Calculated properties

HSE06 gives ThAl₄C₄ in I4/m a computed lowest direct bandgap of 0.83 eV. HSE06 predicts that rhombohedral lead zirconium oxide in R3c has a computed electronic band gap of 4.07 eV. r2SCAN predicts that MnFePt₂ in Pmmm has an atomic volume of 14.3 Å3/atom. r2SCAN, at 300 K with vibrations predicts that Cs₂KCrF₆ in Fm3̄m has a V(300 K) from r2SCAN with phonon contributions of 18.64 Å3/atom. As measured, it has a volume of 18.25 Å³/atom (diffraction). Boltzmann equation in r2SCAN gives copper iron selenide in P4̄m2 (temperature: 300) a mean fractional phonon linewidth ⟨Γ/ω⟩ at T = 300 K from r²SCAN of 2.0 % and a proportion of κL due to wave-like phonon tunnelling at 300 K (Boltzmann equation, r2SCAN) of 1.00 %. r2SCAN gives wurtzite gallium(III) arsenide a density of 5.28 g/cm³ and a decomposition energy (negative if stable) of 11 meV atom⁻¹. In the lab, GaAs (F-43m) shows a density of 5.32 g/cm³ (semi-insulating). r2SCAN, quasi-harmonic to first order predicts that CaNiO₂ in R3̄m has a r²SCAN orientation-averaged coefficient of linear thermal expansion at 300 K of 11.5 ppm/K, a r2SCAN average linear TEC in the range 300–1000 K of 13.1 ppm/K, a Grüneisen γ (300 K, r²SCAN) of 1.70 and a r2SCAN thermal pressure coefficient at 300 K of 5.21 MPa/K. r2SCAN with the coupling to phonons gives V₆GeAs in Pm3̄ an electronic specific heat coefficient γ calculated with r2SCAN of 32.85 mJ/(mol K²).